Simulation summary

B2 ScAs was studied in GGA-PBEsol, where its mean atomic volume equals 18.7 Å³/atom. When ScAs (Fm-3m) is measured, the volume is 20.39 Å³/atom (diffraction).

Within HSE, CuAg3Si2Se6 [P1] (at 6 GPa) is found to have a calculated Eg^dir of 1.416 eV.